PBE gives ZrMn6Al3As3 in P-6m2, No. 187 ((0001) in-plane biaxial strain of +1.5%) a density of states within about 0.4 eV of the Fermi energy of 0.549 states/eV per atom, a spin polarization P close to the Fermi level of 2.70 % and a highest spin moment of any atom of 2.062 μB.

PBEsol predicts that TaSi5C6 in P3m1, No. 156 has a density of states within about 0.4 eV of the Fermi energy of 0.180 states/eV per atom.

LAK predicts that HfTaSi8C10 in Cm has a density of states within about 0.4 eV of the Fermi energy of 0.125 states/eV per atom.

LAK predicts that CaRuO3 in I4/mcm, No. 140 has a density of states within about 0.4 eV of the Fermi energy of 0.301 states/eV per atom, a spin polarization P close to the Fermi level of -94.74 % and a highest spin moment of any atom of 1.418 μB.

LDA gives Zr4Fe6AlSb in P-3m1, No. 164 (AFM, alternating (0001) planes) a density of states within about 0.4 eV of the Fermi energy of 0.904 states/eV per atom, a highest spin moment of any atom of 1.340 μB and an energy difference E − E(FM start) of 8.50 meV per Fe atom.

rSCAN gives ZrAs2 in Pnma, No. 62 (+4.5% shear, axes [100] and [010]) a density of states within about 0.4 eV of the Fermi energy of 0.173 states/eV per atom.

PBE gives NbW3S7Se in P3m1, No. 156 (+2% axial strain in the [1-100] direction) a density of states within about 0.4 eV of the Fermi energy of 0.190 states/eV per atom.

PBEsol gives TiCo6Ge3Si3 in P3m1, No. 156 ((0001) in-plane biaxial strain of -1%) a density of states within about 0.4 eV of the Fermi energy of 0.716 states/eV per atom, a spin polarization P close to the Fermi level of -0.58 %, a highest spin moment of any atom of 0.124 μB, a ΔE vs. the undeformed cell of 2.924 meV per atom and an average of the two in-plane principal stresses (tension taken as positive) of -4.035 GPa.

LDA gives Sn3Ta3C4Ge2 in P3m1, No. 156 a density of states within about 0.4 eV of the Fermi energy of 0.461 states/eV per atom.

AM05 gives Si8C3Ge5 in Cm (+2.4% biaxial strain in the (001) plane) a density of states within about 0.4 eV of the Fermi energy of 0.142 states/eV per atom.

LDA predicts that ordered Hf0.25Ti0.75Si in Pmma, No. 51 has a density of states within about 0.4 eV of the Fermi energy of 0.562 states/eV per atom.

LAK predicts that Ti8Al4CN3 in P-3m1 (-1% biaxial strain in the (0001) plane) has a density of states within about 0.4 eV of the Fermi energy of 0.408 states/eV per atom.

PBEsol predicts that MnPd2 in Pnma, No. 62 (+1.5% strain along the [001] axis, no transverse cell relaxation) has a density of states within about 0.4 eV of the Fermi energy of 0.551 states/eV per atom, a highest spin moment of any atom of 3.796 μB, a ΔE vs. the undeformed cell of 2.624 meV per atom and a uniaxial stress (+ tensile, − compressive) of 4.046 GPa. Experimentally, unstrained MnPd2 (orthorhombic, Pnma) has an ordered moment of 4 μB (powder, for Mn, sample with 32 at% Mn, neutron diffraction).

r2SCAN gives ordered PtGe0.25Si0.75 in Cmc21, No. 36 ((001) in-plane biaxial strain of +0.5%) a density of states within about 0.4 eV of the Fermi energy of 0.247 states/eV per atom, a ΔE vs. the undeformed cell of 0.619 meV per atom and an average of the two in-plane principal stresses (tension taken as positive) of 1.401 GPa.

r2SCAN gives CoNiCuAl3 in Cmcm, No. 63 (under an applied pressure of 9 GPa) a density of states within about 0.4 eV of the Fermi energy of 0.442 states/eV per atom.

PBEsol gives MgNd in P4/mmm, No. 123 ((001) in-plane biaxial strain of -2%) a density of states within about 0.4 eV of the Fermi energy of 3.891 states/eV per atom, a highest spin moment of any atom of 3.292 μB, a ΔE vs. the undeformed cell of 36.55 meV per atom and an average of the two in-plane principal stresses (tension taken as positive) of -0.108 GPa. In experiments on MgNd (Pm-3m), the ordered moment is 2.56 μB (for Nd, give or take 0.1, at 1.6 K, by neutron diffraction, on a powder).

PBE predicts that AuCu5Sn6 in C2/m, No. 12 (+3% biaxial (010) strain at constant perpendicular cell length) has a density of states within about 0.4 eV of the Fermi energy of 0.408 states/eV per atom, a ΔE vs. the undeformed cell of 16.87 meV per atom and an average of the two in-plane principal stresses (tension taken as positive) of 4.330 GPa.

LDA gives WMoTe4 in P21/m a density of states within about 0.4 eV of the Fermi energy of 0.340 states/eV per atom.

revPBE gives CaFe2S4 in I41/amd, No. 141 (under an applied pressure of 6 GPa) (remark: doubtful: the average over energy may be far from the value at the Fermi level itself, and can even change the other way) a density of states within about 0.4 eV of the Fermi energy of 0.541 states/eV per atom.

r2SCAN predicts that TaSSe in P-3m1, No. 164 (P-3m1 chemical order, 25% hetero-pairs) (remark: doubtful) has a density of states within about 0.4 eV of the Fermi energy of 0.612 states/eV per atom.

PBEsol gives Ru5Ni in P-3m1, No. 164 a density of states within about 0.4 eV of the Fermi energy of 0.964 states/eV per atom.

PBE gives SnSb in P63/mmc, No. 194 a density of states within about 0.4 eV of the Fermi energy of 0.458 states/eV per atom.

LAK gives TiNbAlC in P-3m1, No. 164 (-4.5% axial strain in the [0001] direction) a density of states within about 0.4 eV of the Fermi energy of 0.337 states/eV per atom.

LDA gives V3WS4Se4 in P-6m2 a density of states within about 0.4 eV of the Fermi energy of 0.521 states/eV per atom, a spin polarization P close to the Fermi level of -6.53 % and a highest spin moment of any atom of 0.478 μB.

LDA gives HfZrCN in Pm, No. 6 (+2% axial strain in the [010] direction) a density of states within about 0.4 eV of the Fermi energy of 0.244 states/eV per atom.

PBE+D3 predicts that Ga3AlN3P in P3m1, No. 156 (+4.5% shear, axes [11-20] and [1-100]) has a density of states within about 0.4 eV of the Fermi energy of 0.059 states/eV per atom.

r2SCAN+D3(BJ) predicts that BiGaSe2Te in P3m1 has a density of states within about 0.4 eV of the Fermi energy of 0.195 states/eV per atom.

PBEsol gives ThAl2C in R-3m, No. 166 (remark: doubtful: it relaxed to a cell whose proportions differ from the given one's by over 8%) a density of states within about 0.4 eV of the Fermi energy of 0.514 states/eV per atom.

r2SCAN predicts that CoNi3Si8 in Cmmm, No. 65 (+2.25% shear, axes [100] and [001]) has a density of states within about 0.4 eV of the Fermi energy of 0.158 states/eV per atom, a ΔE vs. the undeformed cell of 1.276 meV per atom and a shear component of the stress tensor of 1.356 GPa.

r2SCAN predicts that Hf3NbO8 in P-4m2, No. 115 (remark: doubtful) has a density of states within about 0.4 eV of the Fermi energy of 0.260 states/eV per atom.

optB88-vdW predicts that MoReS3Se in Pmm2, No. 25 has a density of states within about 0.4 eV of the Fermi energy of 0.444 states/eV per atom.

PBE gives V3CrO8 in C2/m, No. 12 ((100) in-plane biaxial strain of +3%) a density of states within about 0.4 eV of the Fermi energy of 0.484 states/eV per atom, a spin polarization P close to the Fermi level of 91.13 %, a highest spin moment of any atom of 2.565 μB and an average of the two in-plane principal stresses (tension taken as positive) of 8.797 GPa.